Computed values

According to r2SCAN meta-GGA, Pt3Au in Pm-3m has a density of states within about 0.4 eV of the Fermi level of 0.985 states/eV per atom, a shear modulus (Hill average) of 54.45 GPa, a Young's modulus (Hill average) of 151.9 GPa, a Poisson's ratio (Hill average) of 0.395, a longitudinal speed of sound in a polycrystal of 3.904 km/s and a transverse speed of sound in a polycrystal of 1.630 km/s. At the DFT (PBEsol) level, a neutral native nitrogen interstitial in Ga2NP in P3m1, No. 156 (36-atom supercell) shows a density of states within about 0.4 eV of the Fermi level of 0.153 states/eV per atom. According to DFT (PBE), an isolated sheet of WHfSTe3 has a density of states within about 0.4 eV of the Fermi level of 0.508 states/eV per atom. At the DFT (PBEsol) level, a neutral W-on-Ta antisite in TaWAl6 in P4/mmm (32-atom cell) (remark: doubtful: the cells may differ in a second way, such as a distortion that only some of them made, so their differences needn't come from the stated change) shows a density of states within about 0.4 eV of the Fermi level of 0.377 states/eV per atom. According to rSCAN, Mg3Sn in P63/mmc, No. 194 has a density of states within about 0.4 eV of the Fermi level of 0.394 states/eV per atom. At the DFT (PBEsol) level, marcasite LiO2 in Pnnm, No. 58 shows a density of states within about 0.4 eV of the Fermi level of 0.541 states/eV per atom. At the revTPSS level, SrHfNi2Bi2 in R3m, No. 160 shows a density of states within about 0.4 eV of the Fermi level of 0.240 states/eV per atom. According to AM05, Sc substituting for Nb in Nb2WMo in P2/m (12.5% Sc) has a density of states within about 0.4 eV of the Fermi level of 0.836 states/eV per atom. According to DFT (PBE), neutral interstitial nitrogen in CaF2-type CoSi2 (24-atom supercell) has a density of states within about 0.4 eV of the Fermi level of 0.298 states/eV per atom. At the DFT (PBE) level, SrRuO3 in Imma, No. 74 shows a density of states within about 0.4 eV of the Fermi level of 0.474 states/eV per atom, a spin polarisation near the Fermi level of -35.35 % and a largest spin moment on one atom of 1.360 μB. Experiment gives SrRuO3 (Pnma) an ordered moment of 1.4 μB (for Ru, at a low temperature, by neutron diffraction, on a powder). At the r2SCAN meta-GGA level, Sn substituting for Mo (site 1 of 2) in MoWN2 in P-6m2 (11.1% Sn) shows a density of states within about 0.4 eV of the Fermi level of 0.395 states/eV per atom. According to r2SCAN+rVV10, ordered Hf0.6Zr0.4N in R-3m, No. 166 has a density of states within about 0.4 eV of the Fermi level of 0.287 states/eV per atom. At the DFT (PBEsol) level, a scandium-for-niobium substitution (4-fold site) in Nb3Ga2 in P4/mbm, No. 127 (1 out of 18) shows a density of states within about 0.4 eV of the Fermi level of 0.490 states/eV per atom. At the r2SCAN meta-GGA level, rock-salt LuSe in Fm-3m shows a density of states within about 0.4 eV of the Fermi level of 0.421 states/eV per atom. According to PBE+SOC, Ge7C in P-43m, No. 215 has a density of states within about 0.4 eV of the Fermi level of 0.127 states/eV per atom. At the PBE+D3(BJ) level, 4Ha-NbSe2 (remark: doubtful) shows a density of states within about 0.4 eV of the Fermi level of 0.703 states/eV per atom. At the DFT-LDA level, rock-salt YSe in Fm-3m, No. 225 (remark: doubtful) shows a density of states within about 0.4 eV of the Fermi level of 0.436 states/eV per atom. At the DFT (PBEsol) level, TiWAlC in P-3m1, No. 164 shows a density of states within about 0.4 eV of the Fermi level of 0.363 states/eV per atom. At the r2SCAN meta-GGA level, NbWSe4 in P-6m2, No. 187 shows a density of states within about 0.4 eV of the Fermi level of 0.395 states/eV per atom. At the DFT (PBE) level, Ga substituting for Al (site 3 of 4) in TiTaAl4 in Amm2 (1 in 24) shows a density of states within about 0.4 eV of the Fermi level of 0.442 states/eV per atom. At the r2SCAN meta-GGA level, NbN in Fm-3m, No. 225 (remark: doubtful) shows a density of states within about 0.4 eV of the Fermi level of 0.511 states/eV per atom. At the DFT-LDA level, a tungsten-for-molybdenum substitution in TiMoSi4 in F222, No. 22 (1 out of 6) shows a density of states within about 0.4 eV of the Fermi level of 0.373 states/eV per atom. At the DFT (PBEsol) level, a neutral carbon monovacancy (3-fold site) in WSiC2 in P63mc, No. 186 (32-atom supercell) shows a density of states within about 0.4 eV of the Fermi level of 0.422 states/eV per atom. At the DFT (PBE) level, the neutral vacancy in fcc In (27-atom supercell) shows a density of states within about 0.4 eV of the Fermi level of 0.517 states/eV per atom.